How well do first-principles methods describe Ba2(H2PO3)2(C2O4) (C2/c)?

Volume
- measured: 12.33 Å³/atom (120 K, diffraction)
- calculated, r2SCAN+rVV10: 12.2 Å³/atom